First-principles data

- Li₂Sc₂STe₃ (C2, No. 5), at the lattice parameters of Li₂In₂STe₃: DFT (r2SCAN) lowest ω_opt(Γ) (< 0 if imaginary) 51.45 cm-1, orientationally averaged electronic relative permittivity εr,∞ 5.327, directionally averaged long-wavelength refractive index 2.308
- L10 MnPd, (001) biaxial strain, ε = -0.5%: DFT (r2SCAN) magnetic moment 0.00 μB/atom
- Ti₂Co₃Al (R-3m, No. 166): hybrid DFT (HSE06) D(E) averaged from about 0.2 eV below to about 0.2 eV above EF 0.469 states/eV per atom, GH 91.68 GPa, isotropic Young's modulus in the Voigt–Reuss–Hill (VRH) scheme 236.8 GPa, elastic modulus C11 337.9 GPa, elastic modulus C12 60.32 GPa, elastic modulus C13 141.7 GPa
- A15 Nb₃Sb: DFT-LDA V/N 17.6 Å³/atom [experiment: volume 18.19 Å³/atom (diffraction)]
- Nb₃MoCN₂ (Imm2, No. 44): DFT (PBEsol) V/N 11.6 Å³/atom
- GaSi5 (P-6m2): DFT (PBEsol) V/N 14.6 Å³/atom
- ordered K₀.₅Na₀.₅C (Pmmn, No. 59): DD-RSH-CAM calculated band gap Eg 7.59 eV
- alpha-molybdenum monoboride, +1.6% biaxial strain in (100), no Poisson relaxation: hybrid DFT (HSE06) calculated band gap Eg 0.00 eV [experiment: unstrained MoB (α, I41/amd): band gap 0 eV (metallic, no gap)]